Simulation summary

crystal; space group; system; theory; remark; cell volume per atom [Å³/atom]; expt.
Zn₂RhAl₃; R3̄m, No. 166; under an applied pressure of 10 GPa; HSEsol; -; 14.2; -
ordered Zr₀.₅Ti₀.₅S₂; P2/m, No. 10; +1.5% biaxial strain parallel to (100); DFT (LDA); -; 19.5; -
Pd₇In; I4/mmm, No. 139; under an applied pressure of 2.5 GPa; DFT-PBEsol; -; 14.9; -
In₂GaP₂As; Immm, No. 71; under an applied pressure of 20 GPa; DFT-PBEsol; -; 16.8; -
AgBiOSe; P4/nmm; -; DFT-PBEsol; -; 18.5; -
Fe₃Pt₂; P3̄m1, No. 164; -; DFT-PBEsol; -; 15.1; -
TlAgCdS₂; P2/c, No. 13; -; DFT-HSE06; -; 27.4; -
Ti₂Nb₂C₃; R3̄m, No. 166; -; DFT-HSE06; -; 11.8; -
AgRu2Al3In; Amm2; +2.4% biaxial strain in the (001) plane; PET-OMat-S (machine-learned potential); -; 16.2; -
delafossite YCuO₂; R3̄m, No. 166; -; DFT-PBEsol; -; 15.0; -
rock-salt RbF; Fm-3m; -; DFT-PBEsol; -; 22.0; volume = 22.43 Å³/atom (diffraction)
Ir₈Ni; I4/mmm, No. 139; under an applied pressure of 5 GPa; DFT-r2SCAN; -; 13.8; -
Pb₂ZnNSb; P2₁/m, No. 11; -; DFT-PBEsol; -; 24.0; -
NiVF6; R-3; -; DFT-r2SCAN; not the ground state; 11.8; -
SnAu₂SbBi₂; Cm, No. 8; -; PET-MAD-S 1.6 (machine-learned potential); doubtful: it relaxed to a cell whose proportions differ from the given one's by over 8%; 27.9; -
CO₂; Pbcn, No. 60; under an applied pressure of 1 GPa; r2SCAN+D3(BJ); -; 12.8; CO2 (Pa-3) at ambient pressure: volume = 14.82 Å³/atom (150 K, diffraction)